DFT results

[DFT-HSE06] Mg8SeSTe6 (Pm): calculated E_gap = 3.25 eV
[DFT-PBEsol] B2 N1 P1 (I4̄2d), P = 3 GPa: calculated E_gap = 2.20 eV
[DFT (LDA)] Li7 O6 Ta1 (R3), -0.75% biaxial strain parallel to (112̄0): calculated E_gap = 4.39 eV
[PBE0] tetragonal SrC2 (I4/mmm), +0.5% biaxial strain in the (100) plane: calculated E_gap = 3.62 eV
[DFT-PBEsol] F2 Rb1 (I4/mmm), [100] axis strained uniaxially by +3%: calculated E_gap = 0.00 eV
[optB88-vdW] Al1 Pd1 (P2₁3): calculated E_gap = 0.00 eV
[DFT-PBEsol] TiNiCuSi2 (I-4m2): calculated E_gap = 0.00 eV
[DFT (LDA)] MgIn2Cl4 (C2/m): calculated E_gap = 2.28 eV
[optB88-vdW] C11b Cr₂Al (I4/mmm): calculated E_gap = 0.00 eV
[DFT (LDA)] HgInF5 (Cmcm): calculated E_gap = 1.70 eV
[DFT-PBEsol] La1 Na1 Se4 Sr2 (P2/m), -0.5% biaxial strain parallel to (001): calculated E_gap = 1.39 eV
[vdW-DF-cx] W2RhAg (I4/mmm): calculated E_gap = 0.00 eV
[DFT-HSE06] Pt1 Sr1 Te1 (I4₁md), in the BaPtTe lattice (remark: doubtful: the k-points may have missed a band edge, or a crossing of bands): calculated E_gap = 0.19 eV
[DFT-r2SCAN] post-perovskite calcium tin oxide, [100] axis strained uniaxially by -2%: calculated E_gap = 3.53 eV [experimental value: unstrained CaSnO3 (Pnma): band gap = 4.4 eV (powder, diffuse reflectance)]
[GLLB-SC] 8H-silicon carbide (P6₃mc): calculated E_gap = 3.04 eV [experimental value: band gap = 2.86 eV (8H, indirect, exciton gap)]
[DFT (LDA)] Si2GeSn (Fmm2), +0.5% uniaxial strain along [001]: calculated E_gap = 0.00 eV
[HSE03] L12 Fe₃Ga (Pm3̄m), +2% biaxial strain parallel to (001): calculated E_gap = 0.00 eV
[DD-PBE0] Cd2 Hg1 S2 Te1 (I4̄m2): calculated E_gap = 0.85 eV
[evGW0@r2SCAN] Br1 Ca4 Cl3 Se2 (Cm): calculated E_gap = 5.95 eV
[DFT-r2SCAN] roquesite (copper indium sulfide), +3% biaxial strain parallel to (001): calculated E_gap = 0.23 eV [experimental value: unstrained CuInS2 (chalcopyrite, I-42d): band gap = 1.54 eV]
[RS-DDH] F3 H2 P1 (Cmcm), P = 1 GPa: calculated E_gap = 11.55 eV
[B1WC] ScGaAl2N4 (Cmmm), -0.75% uniaxial strain along [100]: calculated E_gap = 3.40 eV
[r2SCANh] Pb4 S1 Se2 Te1 (R3m), +3% biaxial strain parallel to (112̄0): calculated E_gap = 1.15 eV
[DFT-HSE06] Ge1 Nb2 O8 Sr1 (C2/m): calculated E_gap = 5.52 eV